crystal  symmetry  system  theory  remark  calculated band gap Eg [eV]  experimental value
FeNi2S4  C2/m  -  HSE  doubtful  0.0  -
WTa2S4Se2  P-6m2  -3% biaxial strain in the (0001) plane  HSE06+D3(BJ)  -  0.0  -
HfTiCo2B6  C2/m  -  r2SCAN+rVV10  -  0.0  -
Na5CuN2  I4/mmm  pressurized to 4 GPa  HSE  doubtful  0.3  -
ZrGeSeTe3  Cmc21  -  HSE06+D3(BJ)  -  0.9  -
yttrium oxide bromide  R-3m  -  DD-r2SCANH  -  6.0  -
Zr4N4BrClI2  Aem2  -  HSE06+D3  -  2.7  -
Au3Ni4In2  C2/m  (001)-plane biaxial strain: +2%  GGA-PBEsol  -  0.0  -
rutile tantalum(IV) oxide  P42/mnm  (110)-plane biaxial strain: -3.6%  r²SCAN  -  0.0  TaO2 (P42/mnm): band gap = 0.3 eV (film, spectroscopic ellipsometry)
C10H12Br2CuN4O2  P-1  pressurized to 2 GPa  optB86b-vdW  -  0.3  -
gallium(II) bromide  C2/m  -  DD-PBE0  -  4.0  -
Ag3PSe4  Pmn21  (001)-plane biaxial strain: +1.5%  HSE  doubtful: this method may have relaxed the cell to another structure than the given one  1.3  -
ZnSnSSe  P63mc  -  LDA  -  0.7  -
Mg3ScTe4  Cmmm  with the lattice vectors of Mg3YTe4  PBEsol+SOC  -  0.0  -
ZrAu3  Pmmn  +3% biaxial strain in the (010) plane  GGA-PBEsol  -  0.0  -
SiSb4Te7  P-3m1  ε_biax = +2.4% in the (0001) plane, all other strains zero  HSE  -  0.6  -
Be2Mg3Se2Te3  R3m  -2% biaxial strain in the (0001) plane  B3LYP  -  2.6  -
Bi2S2Te  I4/mmm  -  HSE  -  0.0  -
Si9C7  P3m1  pressurized to 4 GPa  rev-vdW-DF2  -  0.0  -
Fe6Co2MnNi  P4mm  -  WC  -  0.0  -
C16H30Si2  P-1  pressurized to 0.5 GPa  HSE06+D3(BJ)  -  4.9  -
Ag2CdSiSTe3  Cm  Cm ordering, 50% unlike pairs  GGA-PBEsol  -  0.5  -
Al7As4Sb3  R3  -  GGA-PBEsol  -  1.2  Al7As4Sb3 (alloy, F-43m): band gap = 1.64 eV (film, photocurrent spectrum)
Mn2AgAl3  P4/mmm  under uniaxial strain of -4.5% in the [001] direction, other dimensions fixed  PBEsol+DMFT  -  0.0  -
RhPdNi2Sn2  P4mm  -  HSE  -  0.0  -
4Hb-tantalum(IV) selenide  P63/mmc  ε_biax = +2.4% in the (10-10) plane, all other strains zero  TM  -  0.0  unstrained TaSe2 (phase not stated): band gap = 0 eV (a metal, no gap)
Nb2WCo5  Imm2  -  HSE  -  0.0  -
Ag4Ni4Bi  I4/mmm  -  r²SCAN  -  0.0  -
Li2TaNbO6  R3  -  r²SCAN  -  4.1  -
ordered InTe0.5S0.5  Ima2  ε_biax = +2.4% in the (001) plane, all other strains zero  r2SCAN+rVV10  -  0.4  -
TaW3SSe7  P3m1  uniaxial strain ε = -0.5% along [11-20]  HSE06+D3(BJ)  -  0.0  -
MgHg5SeTe5  P3m1  -0.75% uniaxial strain along [1-100]  HSE  -  0.2  -